First-principles data

Formula  Space group  System  Functional  Volume [Å³/atom]  measured
ordered Sn1.5Ge0.5C  I-4m2  -0.75% strain applied along the [110] axis  PET-OMAD-S (machine-learned potential)  19.5  -
hafnium zirconium titanium nitride (HfZrTi3N5)  Imm2  -  GGA-PBE  10.6  -
GeC7  P-43m  +0.5% biaxial strain in the (001) plane  GGA-PBE  7.3  -
ordered Hf0.75Zr0.25O2  P1  -  MACE-MPA-0 (machine-learned potential)  11.4  -
Ta4CN  P312  -  PET-MAD-S 1.6 (machine-learned potential)  13.6  -
indium gallium oxide (InGaO3)  R32  -  DFT-LDA  11.0  InGaO3 (P63/mmc): volume 11.42 Å³/atom (diffraction)
Sr  Im-3m  -  r²SCAN  55.6  Sr (Fm-3m): volume 56.32 Å³/atom (diffraction)
HfTiNb2N4  P2/m  -1% uniaxial strain along [010]  PET-OMat-S (machine-learned potential)  10.8  -
Fe3Co2Ni  Cmmm  +2% biaxial strain in the (001) plane  GGA-PBE  11.5  -
aluminum gallium phosphide (Al5GaP6)  P31m  under biaxial strain of -0.8% in the (0001) plane  r2SCAN+D3(BJ)-ATM  20.1  -
PdPtSe2  P-3m1  -  SevenNet-0 (machine-learned potential)  19.1  -
Ge2N2O  Cmc21  -0.8% biaxial strain in the (001) plane  GGA-PBEsol  13.6  unstrained Ge2N2O (Cmc21): volume 13.68 Å³/atom (diffraction)